1. Cd2 Mg1 O6 Zn3 [C222, #21], (010) biaxial strain, ε = -0.5%: PBEsol+D3 mean electron mass 0.12 m_e
2. Al2 In1 N3 [P3m1, #156]: GGA-PBE (remark: doubtful) static permittivity 10.4
3. Li2SrNb2O7 [I4/mmm], -1% biaxial strain in the (001) plane: GGA-PBE mean electron mass 0.42 m_e
4. MnHfO3 [R-3]: GGA-PBE density 7.599 g/cm³, mean distance to the nearest neighbour 2.061 Å, lattice constant a 5.417 Å, lattice constant c 14.52 Å, mean distance from the Hf site to its 6 nearest neighbours 2.103 Å
5. HfWO4 [P4/mmm], -0.75% uniaxial strain along [001]: GGA-PBEsol volume 10.1 Å³/atom
6. ordered InP$_{0.5}$As$_{0.5}$ [P-4m2, #115]: GGA-PBEsol volume 26.7 Å³/atom
7. Co1 Cu1 In1 [P3m1, #156], (0001) in-plane biaxial strain of +1%, no out-of-plane cell relaxation: DFT-LDA mean distance to the nearest neighbour 2.539 Å, shortest distance from Co to its first shell of neighbours 2.555 Å, longest distance from Co to its first shell of neighbours 3.025 Å
8. ordered GaP$_{0.25}$As$_{0.75}$ [P3m1, #156], at 4.5 GPa: TASK mean electron mass 0.19 m_e; vs experimental value: GaP0.25As0.75 (alloy, F-43m): electron mass 0.15 m_e (5.7e+18 carriers per cm³, 300 K, n-type, reflectivity and Faraday rotation)
9. MgSiAs2 [Pna21]: GGA-PBE calculated band gap 1.41 eV; vs experimental value: MgSiAs2 (I-42d): band gap 1.83 eV
10. double perovskite Cs$_{2}$NaLaCl$_{6}$: GGA-PBEsol volume 32.5 Å³/atom
11. ordered In$_{0.5}$Ga$_{0.5}$Te [I222, #23], (100) biaxial strain, ε = +2%: WC energy relative to the unstrained cell 3.864 meV/atom, mean in-plane stress, positive in tension 1.001 GPa
12. ordered NiGe$_{0.125}$Si$_{0.875}$ [Pm, #6], (100) biaxial strain, ε = -3%: SevenNet-0 (machine-learned potential) volume 12.2 Å³/atom
13. ordered Mg$_{0.5}$Zn$_{0.5}$O [C2/m, #12], -2.4% uniaxial deformation along [100]: rigid-ion Morse (force field) volume 9.2 Å³/atom
14. As1 Ga1 P1 Tl1 [Pmm2, #25]: GGA-PBE energy of formation -0.07 eV/atom
15. ordered InSe$_{0.5}$S$_{0.5}$, 2D form: GGA-PBEsol mean distance to the nearest neighbour 2.580 Å, height between the outermost atoms 5.249 Å, lattice constant a 3.919 Å, mean distance from the In site to its 4 nearest neighbours 2.629 Å
16. Er [Fm-3m]: PW91 density of states within about 0.2 eV of the Fermi level 14.54 states/eV per atom, spin polarisation near the Fermi level -90.14 %, largest spin moment on one atom 2.562 μB; vs experimental value: Er (phase not stated): ordered moment 9 μB (for Er, 4.2 K, neutron diffraction)